DFT results

Compound  Space group  System  Functional  Remark  Result  expt.
Pt2Si  P-62m  under uniaxial strain of +3.6% in the [0001] direction, other dimensions fixed  r2SCAN+rVV10  -  average DOS within approximately ±0.2 eV of the Fermi level 0.207 states/eV per atom; strain energy 14.11 meV per atom; uniaxial stress (+ tensile, − compressive) 8.340 GPa  -
Ge4SSe3  P4/mmm  -  vdW-DF  without LO-TO splitting  ω_max(Γ) 180 cm^-1  -
WMoO4  Cm  -  PET-OMAD-S+D3(BJ) (machine-learned potential)  -  volume 11.2 A^3/atom  -
Eu2FeB4  Ibam  -  PBE+U  -  formation energy from the elements 0.40 eV atom⁻¹  -
WRe3B8  Imm2  under biaxial strain of -1.2% in the (001) plane  DFT (PBEsol)  -  average DOS within approximately ±0.4 eV of the Fermi level 0.254 states/eV per atom; strain energy 7.604 meV per atom; average in-plane normal stress (+ tensile, − compressive) -10.98 GPa  -
InAlPSb  R3m  under biaxial strain of -1% in the (0001) plane  DFT (r2SCAN)  -  volume 27.1 A^3/atom  -
Ga2InB3N6  P3m1  -  DFT (PBE)  -  computed energy band gap 0.53 eV  -
Ni4GeSi3  Pm  under biaxial strain of -2% in the (001) plane  PW91  -  average DOS within approximately ±0.2 eV of the Fermi level 0.299 states/eV per atom  -
WAg  Cmme  -  MS2  -  average DOS within approximately ±0.2 eV of the Fermi level 0.477 states/eV per atom; ⟨vF⟩ 5.715 10⁵ m/s  -
NaLiTa2O4  P-3m1  -  GW (G0W0@PBE)  -  computed energy band gap 2.39 eV  -
Ga2PAs  Pmn2_1  -  GFN1-xTB (tight binding)  -  K0 63 GPa  -
post-perovskite CaIrO3  -  -  DFT (LDA)  doubtful  net magnetization 0.00 μB per atom  saturation moment per atom 0.008 μB (polycrystal, 5 K, SQUID magnetometry)
Fe2CoNiB4  Pm  under +2.4% shear between [100] and [010]  DFT (PBEsol)  -  net magnetization 0.14 μB per atom  -
Mn3GaN  Pm-3m  -  DFT (PBE)  -  volume 10.7 A^3/atom  volume 11.85 Å³/atom (diffraction)
GeSi11C2  R3m  -  DFT (PBE)  -  average DOS within approximately ±0.4 eV of the Fermi level 0.092 states/eV per atom  -
ZrSnSi2O8  Immm  -  DFT (PBEsol)  -  hole conductivity effective mass (directional harmonic mean) 1.521 m_e  -
Y4Sc3InN8  P2/m  under uniaxial strain of +1% in the [001] direction  DFT (PBE)  -  computed Eg^dir 0.364 eV  -
WC-type WN  -  -  PET-OMAD-S (machine-learned potential)  -  lowest zone-center optical phonon frequency (negative if imaginary) 464.7 cm^-1  -
Zr3Ag3Zn2  Pmm2  cell parameters taken from Zr3Ag3Hg2  DFT (PBEsol)  -  computed energy band gap 0.00 eV  -
Pb2SSe  -  ultrathin sheet, in-plane strain: +2%, biaxial  DFT (PBEsol)  doubtful  hole conductivity effective mass (directional harmonic mean) 0.211 m_e  -
BaC2  P6/mmm  -  DFT (PBEsol)  -  ⟨vF⟩ 8.912 10⁵ m/s  -
CdHgZn3Te5  Cm  under uniaxial strain of +2% in the [001] direction  DFT (PBEsol)  -  conduction-band effective mass 0.05 m_e  -
TaWO4  -  ultrathin sheet  DFT (PBE)  doubtful  average DOS within approximately ±0.2 eV of the Fermi level 0.283 states/eV per atom  -
Lu2AgTl  Fm-3m  external pressure of 1.5 GPa  DFT (r2SCAN)  -  volume 23.4 A^3/atom  -
TaNiAl2  I-4m2  +2% uniaxial strain along [110]  DFT (LDA)  -  unit cell dimension a 3.783 Å; length of lattice vector c 7.885 Å; crystallographic density Dx 8.644 g/cm3; average nearest-neighbor distance 2.650 Å; shortest center-to-vertex distance in the Ni coordination polyhedron 2.650 Å; largest Ni–ligand distance in the first coordination shell 2.732 Å  -
BaHgSe2  R-3m  -  DFT (r2SCAN)  -  lowest zone-center optical phonon frequency (negative if imaginary) 51.40 cm^-1  -
open-framework Si (Si24)  -  -  GFN1-xTB (tight binding)  -  computed Eg^dir 0.541 eV  smallest direct gap 1.51 eV (single crystal, optical absorption)
AlBN2  Cm  under biaxial strain of +1% in the (001) plane  DFT (PBE)  -  largest Al–ligand distance in the first coordination shell 2.171 Å; strain component in the direction normal to (001) -0.293 %  -
Mn3Co3Sn2  P4mm  +1.5% uniaxial strain along [100]  DFT (PBEsol)  not the ground state  length of lattice vector c 7.100 Å; crystallographic density Dx 9.117 g/cm3; average nearest-neighbor distance 2.570 Å; shortest center-to-vertex distance in the Mn coordination polyhedron 2.533 Å; largest Mn–ligand distance in the first coordination shell 2.726 Å; avg. transverse strain εT -0.544 %  -
CsInHf2O6  P4/mmm  -  DFT (PBEsol)  -  computed Eg^dir 0.436 eV  -
Hf2TiSiO8  I-4m2  -  DFT (PBEsol)  -  crystallographic density Dx 6.848 g/cm3; average nearest-neighbor distance 1.780 Å; unit cell dimension a 6.652 Å; length of lattice vector c 6.147 Å; mean Ti-site bond distance (CN = 4) 1.786 Å  -
CuSn3O4  Pmm2  external pressure of 4.5 GPa  PBEsol+D3  -  average DOS within approximately ±0.2 eV of the Fermi level 0.279 states/eV per atom; maximum atom-resolved spin moment 0.005 Bohr magnetons  -